Computed values

Crystal & Space group & Functional & Result & measured \\
\hline
cubic Lu$_2$Ge$_2$O$_7$ & - & DFT-HSE06 & calculated smallest valence-to-conduction band separation at the same k-point 5.50 eV & - \\
pyrite-type OsS$_2$ & - & DFT-HSE06 & calculated smallest valence-to-conduction band separation at the same k-point 1.48 eV; ρ 9.60 g/cc & density 9.47 g/cm³ (cubic) \\
Ba2AuPF2 & P63/mmc & DFT-HSE06 & calculated smallest valence-to-conduction band separation at the same k-point 0.45 eV & - \\
rhombohedral CsLiSn$_2$O$_3$ & R-3c & DFT-HSE06 & calculated smallest valence-to-conduction band separation at the same k-point 2.72 eV & - \\
monoclinic Cs$_4$TeS$_5$ & Cm & DFT-HSE06 & calculated smallest valence-to-conduction band separation at the same k-point 2.27 eV; calculated fundamental gap including spin–orbit effects 2.27 eV & - \\
rhombohedral Zr$_2$H$_2$O$_3$ & R-3m & DFT-HSE06 & calculated smallest valence-to-conduction band separation at the same k-point 4.27 eV & - \\
monoclinic LiAlSiS$_4$ & C2 & r2SCANh & calculated smallest valence-to-conduction band separation at the same k-point 4.41 eV; ρ 2.17 g/cc & - \\
tetragonal LiNH$_2$ & - & DFT-HSE06 & calculated smallest valence-to-conduction band separation at the same k-point 5.08 eV & - \\
double perovskite La$_2$MgGeO$_6$ & - & DFT-HSE06 & calculated smallest valence-to-conduction band separation at the same k-point 6.11 eV & - \\
triclinic LuBi$_2$ReO$_8$ & P1 & DFT-r2SCAN & calculated smallest valence-to-conduction band separation at the same k-point 2.67 eV & - \\
monoclinic GaAlTe$_4$ & Cm & HSE06+D3 & calculated smallest valence-to-conduction band separation at the same k-point 0.15 eV; ρ 5.69 g/cc & - \\
rhombohedral CsK$_2$Ag$_3$As$_2$ & R-3m & DFT-HSE06 & calculated smallest valence-to-conduction band separation at the same k-point 1.55 eV & - \\
rhombohedral B$_2$AsP & R3m & DFT-HSE06 & calculated smallest valence-to-conduction band separation at the same k-point 3.74 eV & - \\
monoclinic Al$_2$BP$_3$O$_{12}$ & C2 & DFT-HSE06 & calculated smallest valence-to-conduction band separation at the same k-point 8.10 eV & - \\
monoclinic Si$_3$P$_2$S$_7$ & C2 & DFT-HSE06 & calculated smallest valence-to-conduction band separation at the same k-point 3.55 eV & - \\
rhombohedral Ba$_2$ZrPoO$_6$ & R-3 & DFT-HSE06 & calculated smallest valence-to-conduction band separation at the same k-point 3.83 eV & - \\
orthorhombic Sr$_2$SnO$_4$ & Cmce & DFT-HSE06 & calculated smallest valence-to-conduction band separation at the same k-point 4.72 eV; calculated fundamental gap including spin–orbit effects 4.61 eV & optical gap 4.6 eV (roughly, at an unstated temperature, by optical absorption) \\
triclinic Rb$_2$CdCr$_2$O$_8$·2H$_2$O & P-1 & DFT-HSE06 & calculated smallest valence-to-conduction band separation at the same k-point 4.19 eV & - \\
tetragonal Cs$_4$MoO$_5$ & I4 & DFT-HSE06 & calculated smallest valence-to-conduction band separation at the same k-point 4.42 eV & - \\
tetragonal CsAsO$_2$ & I-4 & DFT-HSE06 & calculated smallest valence-to-conduction band separation at the same k-point 4.69 eV & - \\
monoclinic Li$_2$Ge$_3$ON$_4$ & P2$_1$ & DFT-HSE06 & calculated smallest valence-to-conduction band separation at the same k-point 4.47 eV & - \\
AuCs3Te2 & Ibam & r2SCAN+rVV10 & calculated smallest valence-to-conduction band separation at the same k-point 2.02 eV & - \\
CuInSi4As4 & P1 & DFT-HSE06 & calculated smallest valence-to-conduction band separation at the same k-point 1.66 eV; ρ 4.49 g/cc; ΔE vs. competing phases 43 meV per atom & - \\
monoclinic K$_2$Cr$_2$O$_7$ & C2/m & DFT-HSE06 & calculated smallest valence-to-conduction band separation at the same k-point 4.18 eV & - \\
tetragonal zircon BiVO$_4$ & I4$_1$/amd & DFT-HSE06 & calculated smallest valence-to-conduction band separation at the same k-point 3.74 eV & - \\
RbTaS3 & P63mc & DFT-HSE06 & calculated smallest valence-to-conduction band separation at the same k-point 0.81 eV & - \\
monoclinic Zn$_2$(SO$_4$)S & P2$_1$ & DFT-HSE06 & calculated smallest valence-to-conduction band separation at the same k-point 4.91 eV & - \\
tetragonal TlInSe$_2$ & - & DFT-HSE06 & calculated smallest valence-to-conduction band separation at the same k-point 1.10 eV; calculated fundamental gap including spin–orbit effects 0.89 eV & smallest direct gap 1.36 eV (TlSe type, single crystal, forbidden direct transition, extrapolated to zero pressure, optical absorption), band gap 1.1 eV \\
tetragonal YOCl & P4/nmm & DFT-HSE06 & calculated smallest valence-to-conduction band separation at the same k-point 6.49 eV & - \\
orthorhombic Nb$_2$O$_3$BrCl$_3$ & Pna2$_1$ & DFT-HSE06 & calculated smallest valence-to-conduction band separation at the same k-point 3.21 eV & - \\
β-ZrI$_2$ & - & DFT-HSE06 & calculated smallest valence-to-conduction band separation at the same k-point 0.73 eV & band gap 0.1 eV (β (WTe2 type), approximate, electrical) \\
rhombohedral TlScO$_2$ & R-3m & DFT-HSE06 & calculated smallest valence-to-conduction band separation at the same k-point 1.74 eV & - \\